Simulation summary

1. rhombohedral AuAg<sub>3</sub> (space group R-3m, No. 166): EAM (force field) average volume per atom 16.9 Å³ per atom
2. monoclinic ScNbO<sub>4</sub> (scandium niobate) (space group C2/c, No. 15): DFT (r2SCAN) average volume per atom 11.0 Å³ per atom
3. trigonal Ta<sub>3</sub>Mo<sub>2</sub>WN<sub>6</sub> (space group P3, No. 143): PET-OMat-S (machine-learned potential) average volume per atom 11.2 Å³ per atom
4. monoclinic ZrTiSe<sub>4</sub> (space group P2/m, No. 10): DFT (LDA) average volume per atom 21.9 Å³ per atom; vs expt.: volume 23.13 Å³/atom (diffraction)
5. monoclinic RuNiGe<sub>2</sub> (space group P2<sub>1</sub>/m, No. 11): PET-OMat-S (machine-learned potential) average volume per atom 14.5 Å³ per atom
6. tetragonal Sr<sub>4</sub>ZrSn<sub>3</sub>O<sub>12</sub> (space group P4/m, No. 83): rigid-ion Morse (force field) average volume per atom 13.6 Å³ per atom
7. KTlCl2 (space group P4/mmm): SevenNet-l3i5 (machine-learned potential) average volume per atom 34.0 Å³ per atom
8. hexagonal Li<sub>2</sub>SeS (space group P6<sub>3</sub>mc, No. 186): r²SCAN+rVV10 average volume per atom 17.6 Å³ per atom
9. cubic Cu<sub>2</sub>O (copper(I) oxide) (space group Pn-3m, No. 224): SevenNet-l3i5 (machine-learned potential) average volume per atom 13.1 Å³ per atom; vs expt.: volume 12.97 Å³/atom (diffraction)
10. cubic Fe<sub>6</sub>AlInC<sub>2</sub> (space group Fm-3m, No. 225): DFT (PBEsol) average volume per atom 10.6 Å³ per atom
11. hexagonal TlSe (thallium monoselenide) (space group P6<sub>3</sub>/mmc, No. 194): DFT (PBE) average volume per atom 34.1 Å³ per atom; vs expt.: TlSe (I4/mcm): volume 28.02 Å³/atom (diffraction)
12. monoclinic HfTiO<sub>4</sub> (hafnium titanate) (space group P2<sub>1</sub>, No. 4): SevenNet-l3i5 (machine-learned potential) average volume per atom 10.8 Å³ per atom
13. orthorhombic Sr<sub>3</sub>ZrHf<sub>2</sub>O<sub>9</sub> (space group Cmmm, No. 65): DFT (PBEsol) average volume per atom 13.9 Å³ per atom
14. orthorhombic SiGe (space group Cmc2<sub>1</sub>, No. 36): DFT (LDA) average volume per atom 20.6 Å³ per atom
15. monoclinic Cd<sub>4</sub>Zn<sub>3</sub>HgSe<sub>8</sub> (space group Cm, No. 8): Stillinger-Weber (force field) average volume per atom 25.8 Å³ per atom
16. hexagonal MoRu<sub>3</sub> (space group P6<sub>3</sub>/mmc, No. 194): DFT (r2SCAN) average volume per atom 14.0 Å³ per atom
17. orthorhombic CoWP (space group Pnma, No. 62): PET-OMat-S (machine-learned potential) average volume per atom 12.2 Å³ per atom
18. Sr2CdHg (space group Fm-3m): DFT (PBE) average volume per atom 33.0 Å³ per atom
19. orthorhombic InAl<sub>2</sub>As<sub>2</sub>Sb (space group Imm2, No. 44): PET-OMat-S+D3(BJ) (machine-learned potential) average volume per atom 26.5 Å³ per atom
20. monoclinic Ti<sub>2</sub>GeSi<sub>3</sub> (space group P2/c, No. 13): DFT (PBEsol) average volume per atom 14.3 Å³ per atom
21. defect chalcopyrite cadmium indium selenide (space group I-4, No. 82): DFT (r2SCAN) average volume per atom 29.4 Å³ per atom
22. orthorhombic Ti<sub>2</sub>TaPd<sub>3</sub>Ge<sub>3</sub> (space group Amm2, No. 38): DFT (PBE) average volume per atom 16.0 Å³ per atom
23. rhombohedral Lu<sub>4</sub>AlGa<sub>3</sub>O<sub>12</sub> (space group R3, No. 146): MACE-MPA-0 (machine-learned potential) average volume per atom 11.6 Å³ per atom
24. GaAl2N3 (space group P-3m1): PET-OMAD-S (machine-learned potential) average volume per atom 8.7 Å³ per atom
25. post-perovskite calcium iridate: SevenNet-l3i5 (machine-learned potential) average volume per atom 11.7 Å³ per atom; vs expt.: volume 11.31 Å³/atom (293 K, diffraction)
26. Ga6AsP2Sb3 (space group P31m): DFT (LDA) average volume per atom 24.3 Å³ per atom
27. orthorhombic Ga<sub>5</sub>P<sub>4</sub>Sb (space group Imm2, No. 44): DFT (PBE) average volume per atom 22.4 Å³ per atom
28. monoclinic NaCuO<sub>2</sub> (sodium cuprate(III)) (space group C2/m, No. 12): LDA+U (remark: doubtful: it relaxed to a cell whose proportions differ from the given one's by over 8%) average volume per atom 10.5 Å³ per atom; vs expt.: volume 11.44 Å³/atom (diffraction)
29. Al2AsN (space group P4/mmm): DFT (LDA) average volume per atom 13.3 Å³ per atom
30. tetragonal In<sub>2</sub>AlSb<sub>3</sub> (space group I-4m2, No. 119): MACE-MPA-0 (machine-learned potential) average volume per atom 33.8 Å³ per atom
31. Sn3PbSe3S (space group P4/mmm): vdW-DF2 average volume per atom 31.7 Å³ per atom
32. Ru3Co (space group Imm2): DFT (PBEsol) average volume per atom 12.6 Å³ per atom